DFT results

HSE03 predicts that PtFeCo₆ (space group Cmmm, No. 65) has a calculated bandgap energy of 0.0 eV.

DD-r2SCANH predicts that SrO₂ (strontium dioxide) (space group Pnma, No. 62) has a calculated bandgap energy of 6.4 eV.

HSE06 hybrid DFT predicts that BaPt (space group P6₃/mmc, No. 194) has a calculated bandgap energy of 0.0 eV.

HSE12s gives WPt₄Ag₃ (space group I4/mmm, No. 139) (on the lattice of WPt4Cu3) a calculated bandgap energy of 0.0 eV.

evGW0@r2SCAN predicts that Bi₂MoO₆ (space group I4̄2m, No. 121) has a calculated bandgap energy of 3.9 eV. Measurements on Bi2MoO6 (Pca21) find a band gap of 2.7 eV (approximate value).

r2SCAN+SOC gives Sr₅Ag (space group P4/mmm, No. 123) (-1% biaxial strain in the (100) plane) a calculated bandgap energy of 0.0 eV.

HSE06 hybrid DFT gives Cu₃Ag (space group I4/mmm, No. 139) a calculated bandgap energy of 0.0 eV.

HSE06 hybrid DFT gives Zn₃N₂ (trizinc dinitride) (space group R3̄c, No. 167) (remark: doubtful) a calculated bandgap energy of 1.0 eV. Experimentally, Zn3N2 (cubic anti-bixbyite, Ia-3) has an optical gap of 1.35 eV (film, optical transmittance and reflectance).

DFT (PBEsol) predicts that PtPd₂Au (space group P4/mmm, No. 123) (+3% biaxial strain in the (001) plane, other dimensions held) has a calculated bandgap energy of 0.0 eV.

GW (G₀W₀@PBE) predicts that Ga₂Y₃N₅ (space group C2/m, No. 12) has a calculated bandgap energy of 1.9 eV.

DFT (PBEsol) predicts that Ni₁₁Si₅ (space group Pm3̄m, No. 221) has a calculated bandgap energy of 0.0 eV.

HSE06 hybrid DFT gives Hf₄Zr₂CoBi₂ (space group Amm2, No. 38) a calculated bandgap energy of 0.0 eV.

HSE12s gives BeCu₂GeS₄ (space group I4̄, No. 82) (-1.5% biaxial strain in the (001) plane) a calculated bandgap energy of 2.6 eV.

EV93 gives CuGeSe₂ (space group R3̄m, No. 166) a calculated bandgap energy of 0.0 eV.

r2SCAN-L gives Ba₄Pt (space group Pm3̄m, No. 221) (+1.5% biaxial strain in the (001) plane, other dimensions held) a calculated bandgap energy of 0.0 eV.

HSE06+D3(BJ) predicts that C4H4N8 (space group P21/c) (at 2 GPa) has a calculated bandgap energy of 3.3 eV.

r2SCAN+D3(BJ) predicts that CH2ClI (space group Pna21) has a calculated bandgap energy of 3.8 eV.

r2SCAN+D3(BJ) predicts that Sn₃S₃Se₂Te (space group P3m1, No. 156) (+1.6% biaxial strain in the (0001) plane) has a calculated bandgap energy of 0.0 eV.

DFT (PBEsol) gives GaAl₃As₂P₂ (space group Pm, No. 6) (-1.5% uniaxial strain along [010]) a calculated bandgap energy of 1.2 eV.

CAM-B3LYP gives CsCdCl₂Br (space group P4/mmm, No. 123) a calculated bandgap energy of 5.3 eV.

HSE06 hybrid DFT predicts that Cs₂BaClI₃ (space group Immm, No. 71) has a calculated bandgap energy of 4.7 eV.

PBEsol+DMFT predicts that Ni₄Co₂AuIn₃ (space group Pm, No. 6) (+0.75% biaxial strain in the (001) plane) has a calculated bandgap energy of 0.0 eV.

HSE06 hybrid DFT predicts that NiPdZn10 (space group Imm2) has a calculated bandgap energy of 0.0 eV.

DFT-LDA gives L12 TiCo₃ (space group Pm3̄m, No. 221) (+1.5% uniaxial strain along [111], other dimensions held) a calculated bandgap energy of 0.0 eV.

HSE06 hybrid DFT gives Nb₂RuCu₃ (space group P6₃/mmc, No. 194) (on the lattice of Nb2RuAl3) a calculated bandgap energy of 0.0 eV.

DFT-LDA predicts that CsHg₂AlTe₄ (space group I222, No. 23) has a calculated bandgap energy of 1.2 eV.

HISS gives RhPt₅Ni₄ (space group P4/mmm, No. 123) a calculated bandgap energy of 0.0 eV.

HSE06 hybrid DFT gives W₂Ru₅ (space group R3̄m, No. 166) (+2.4% biaxial strain in the (0001) plane, other dimensions held) a calculated bandgap energy of 0.0 eV.

r2SCAN meta-GGA predicts that DyCu₃B₂ (space group P6/mmm, No. 191) has a calculated bandgap energy of 0.0 eV.

optB86b-vdW predicts that C₇H₆ClNO₂ (space group P1̄, No. 2) (at 3 GPa) has a calculated bandgap energy of 3.3 eV.

r2SCAN meta-GGA predicts that LiBaYICl₅ (space group P1, No. 1) (on the lattice of LiBaBiICl5) has a calculated bandgap energy of 4.5 eV.

rVV10 gives bcc Ar (space group Im-3m) (at 2 GPa) a calculated bandgap energy of 8.6 eV. As measured, Ar (Fm-3m) at ambient pressure has an optical gap of 12.06 eV (n=1 exciton in vacuum-ultraviolet absorption).